Calculated properties

At the rev-vdW-DF2 level, a nanosheet of Sn₂PtS₆ (space group C2/m, No. 12) (number of layers: 2) shows a hole conductivity effective mass (directional harmonic mean) of 0.502 m_0. At the r2SCAN meta-GGA level, Co₃Cu₄ (space group Imm2, No. 44) shows a net magnetization of 0.78 Bohr magnetons per atom. According to r2SCAN meta-GGA, the SrRuRhSi₂ (100) surface (space group I4̄m2, No. 119) (thickness t = 8.3 Å) has a work function of 3.92 eV. At the optB86b-vdW level, a Sb substitutional on Si in Hf₅Si₃ (space group P6₃/mcm, No. 193) (1 out of 12) (remark: doubtful: it includes the strain energy of another functional's geometry) shows a ΔE_sub of 0.98 eV. According to BEEF-vdW, a slab model of the (100) surface of Ba₂In₃Bi₂ (slab thickness of about 12 Å, surface indexed in the ordered cell) has a density of states within about 0.2 eV of the Fermi energy of 0.566 states/eV per atom. According to rev-vdW-DF2, the (100) surface of BaAgBiS3 (space group P21/m) (8.2 Å film) has an EA of 4.82 eV. At the optPBE-vdW level, a neutral Pd interstitial in IrPd₃Ni₄Si₈ (space group Cm, No. 8) (pure-element reservoirs, 32-atom supercell) (remark: doubtful: it includes the strain energy of another functional's geometry) shows an E_form of 1.01 eV. At the HSE06 hybrid DFT level, a slab model of the (010) surface of chromic oxide (thickness of about 8 Å, with substitution of the outermost Cr by V) shows a highest spin magnetic moment among all atomic sites of 2.893 μB. At the AM05 level, a Re substitutional on Nb in L12 NbRu₃ (1 out of 8) (remark: doubtful: it includes the strain energy of another functional's geometry) shows a ΔE_sub of 0.33 eV. According to HSE06 hybrid DFT, the (110) surface of Rb2HgO2 (space group I4/mmm) (8.7 Å film) has a nearest-neighbor distance averaged over all atoms of 2.280 angstrom, a height difference between the highest and lowest nuclei in the film of 5.878 angstrom and a shortest interatomic distance of 1.960 angstrom. At the DFT-LDA level, TiTaWMo (space group F4̄3m, No. 216) shows a density of states within about 0.4 eV of the Fermi energy of 1.196 states/eV per atom. At the HSE12 level, a Sb substitutional on P in CuPS₃ (space group P4₂/mnm, No. 136) (1 out of 8) shows a calculated largest energy gap near the Fermi level of 2.241 eV and a calculated E_gap (HOMO-LUMO) of 2.241 eV. As measured, undoped CuPS3 (P42/mnm) has a band gap of 2.2 eV (298 K, UV-vis diffuse reflectance). At the DFT (PBEsol) level, VAlFe2 (space group F222) (remark: doubtful) shows a volume of 11.6 Å3/atom. At the SevenNet-0 (machine-learned potential) level, a neutral Yb vacancy (12-fold site) in Yb3Cu4Si4 (space group C2/m) (33-atom cell, from the pure elements) shows an E_form of 2.99 eV. At the DFT (PBEsol) level, the Mg₃Y₃Rh₂Zn (101̄0) surface (space group P6̄2m, No. 189) (thickness t = 12.8 Å) shows a calculated band-gap energy of 0.00 eV. At the DFT-LDA level, a C substitutional on N (next to 1 Ti and 5 Zr) in Zr₃TiN₄ (space group I4/mmm, No. 139) (1 out of 16) shows a density of states within about 0.4 eV of the Fermi energy of 0.379 states/eV per atom. According to r2SCAN meta-GGA, a Li substitutional on Pt (next to 3 Pt and 3 Te) in Pt₂Te₃ (space group C2/m, No. 12) (1 out of 12) (remark: doubtful: it includes the strain energy of another functional's geometry) has a ΔE_sub of 0.67 eV. According to HSEsol, Fe₁₁Si (space group C2/m, No. 12) has a density of states within about 0.4 eV of the Fermi energy of 0.392 states/eV per atom, a DOS spin polarization near EF of -38.82 % and a highest spin magnetic moment among all atomic sites of 3.049 μB. At the r²SCAN+D3(BJ)+SOC level, a neutral C interstitial in Re4Al11 (space group P-1) (30-atom cell) shows a density of states within about 0.4 eV of the Fermi energy of 0.264 states/eV per atom. According to r2SCAN meta-GGA, In₈Ge₂Sb₄SeS (space group Amm2, No. 38) has an avg. distance from S to its 4 NNs of 2.709 angstrom. At the r2SCAN meta-GGA level, neutral antisite As on the Bi sublattice in Bi₂AsTe (space group R3̄m, No. 166) (pure-element reservoirs, 32-atom supercell) (remark: doubtful: the cell, or its vacuum, may be too small for this result) shows an E_form of 0.30 eV. According to HISS, Nb₄Co₃IrPb₄ (space group P4̄3m, No. 215) has an electron band mass of 0.59 m_0. At the TASK level, a neutral Hf interstitial in Hf4SSe7 (space group Pm) (24-atom cell) shows a calculated largest energy gap near the Fermi level of 0.513 eV and a calculated E_gap (HOMO-LUMO) of 0.000 eV. At the HSE06 hybrid DFT level, Ca₂CuAgTe₂F₂ (space group P4̄m2, No. 115) (remark: doubtful: it includes the strain energy of another functional's geometry) shows a ΔH_mix relative to CaCuTeF (P4/nmm) and CaAgTeF (P4/nmm) of 17.27 meV/atom.